layered lithium nickel oxide [R-3m], under biaxial strain of +1.5% in the (0001) plane, other dimensions fixed | PW91 (remark: doubtful: the average over energy may be far from the value at the Fermi level itself, and can even change the other way) | average DOS within approximately ±0.2 eV of the Fermi level 0.592 states/eV per atom
orthorhombic NiCoGeSi [Pmn2<sub>1</sub>], -1.2% [010] uniaxial strain | SevenNet-0 (machine-learned potential) | energy relative to the unstrained structure 0.378 meV per atom | uniaxial stress σ (positive in tension) -0.784 GPa
Mo [Im-3m] | r2SCAN | single-crystal elastic constant C44 105.5 GPa | Poisson's ratio (Voigt–Reuss–Hill average) 0.301 | v<sub>L</sub> (polycrystal) 6.600 km s⁻¹ | v<sub>t</sub> (polycrystal) 3.519 km s⁻¹ | θ<sub>D</sub> from elastic constants 467.6 K [measured: C44 = 109 GPa (single crystal, 293 K), Poisson's ratio = 0.321 (bcc, 293 K), longitudinal speed of sound = 6.25 km/s (polycrystal, 295 K), transverse speed of sound = 3505 m/s (293 K), Debye temperature = 474 K (from the elastic constants, on a single crystal)]
FeCoNi [I4mm] | MACE-MPA-0 (machine-learned potential) | volume per atom 11.3 Å³ per atom
tetragonal indium vanadate [I4<sub>1</sub>/amd], cell parameters taken from LuVO<sub>4</sub> | PBEsol (remark: without LO-TO splitting) | ω<sub>max</sub>(Γ) 869 1/cm [measured: unstrained InVO4 (Cmcm): highest zone-centre phonon = 918 cm⁻¹ (Raman)]
monoclinic Zr<sub>2</sub>Hf<sub>2</sub>Si<sub>3</sub>Ge [Pm], ε<sub>biax</sub> = +2.4% in the (001) plane | PBE | average DOS within approximately ±0.2 eV of the Fermi level 0.277 states/eV per atom
hexagonal ReWTe<sub>4</sub> [P-6m2] | rev-vdW-DF2 | volume per atom 25.6 Å³ per atom
MoNbS<sub>3</sub>Se, free-standing 2D crystal | r2SCAN | average DOS within approximately ±0.2 eV of the Fermi level 0.417 states/eV per atom
1T-palladium ditelluride | HSE06 | calculated band-gap energy 0.00 eV [measured: band gap = 0 eV (C6, a metal, no gap)]
Hf3Mo3C2N4 [P3m1], +1.5% biaxial strain in the (11-20) plane, other dimensions held | PET-MAD-S 1.6 (machine-learned potential) | energy relative to the unstrained structure 10.09 meV per atom | average in-plane stress (tensile positive) 9.487 GPa
cubic gallium nitride [Fm-3m], cell parameters taken from ScN | r2SCAN (remark: doubtful) | average DOS within approximately ±0.2 eV of the Fermi level 0.050 states/eV per atom
hexagonal CoRh [P-6m2], ε<sub>biax</sub> = -2.4% in the (10-10) plane | vdW-DF | net spin moment 1.26 μ_B/atom
L11 CuPt [R-3m], ε<sub>biax</sub> = -0.5% in the (0001) plane | LDA | mean Fermi speed 7.842 10⁵ m/s | energy relative to the unstrained structure 1.154 meV per atom | average in-plane stress (tensile positive) -2.340 GPa
trigonal IrRu<sub>6</sub> [P-3m1], at p = 6 GPa | PBEsol | average DOS within approximately ±0.4 eV of the Fermi level 0.800 states/eV per atom
tetragonal YTOS [I4/mmm], at p = 4 GPa | HSEsol | calculated lowest direct bandgap 1.750 eV [measured: Y2Ti2O5S2 (I4/mmm) at ambient pressure: band gap = 1.9 eV]
tetragonal Mg<sub>4</sub>GeSiO<sub>8</sub> [I-4] | rigid-ion Morse (force field) | single-crystal elastic constant C44 60.51 GPa | Poisson's ratio (Voigt–Reuss–Hill average) 0.366 | v<sub>L</sub> (polycrystal) 6.986 km s⁻¹ | v<sub>t</sub> (polycrystal) 3.210 km s⁻¹ | θ<sub>D</sub> from elastic constants 470.3 K
rhombohedral MnYbO<sub>2</sub> [R-3m] | r2SCAN+rVV10 (remark: not the ground state; 4f moments left out) | net spin moment 1.25 μ_B/atom
monoclinic Ge<sub>3</sub>SiO<sub>8</sub> [C2/m], -0.8% [100] uniaxial strain | PBEsol | energy relative to the unstrained structure 0.367 meV per atom | uniaxial stress σ (positive in tension) -1.602 GPa
rhombohedral MnMgO<sub>2</sub> [R3m] | PBE | density 3.557 g/cm³ | mean distance to the closest neighbouring atom 2.019 Å | unit cell dimension a 3.315 Å | lattice parameter c 32.74 Å | mean Mn-site bond distance (CN = 4) 2.063 Å
orthorhombic CoIrSi<sub>2</sub> [Pmn2<sub>1</sub>] | WC (remark: doubtful: it includes the strain energy of another functional's geometry) | E<sub>form</sub> -0.63 eV atom⁻¹
Cu2In2SSe3 [C2], +3% biaxial strain in the (100) plane | PET-MAD-S 1.6 (machine-learned potential) | energy relative to the unstrained structure 7.074 meV per atom | average in-plane stress (tensile positive) 1.523 GPa
La4CuVO8 [Cmmm] | r2SCAN | largest local spin magnetic moment μ<sub>spin</sub> 1.730 μB
alpha-molybdenum trichloride, ε<sub>biax</sub> = -1.2% in the (001) plane | rVV10 | net spin moment 0.00 μ_B/atom
trigonal Al<sub>2</sub>PAs [P3m1] | PBEsol | lowest q = 0 optical phonon frequency ν<sub>opt</sub> (minus sign if imaginary) 59.73 1/cm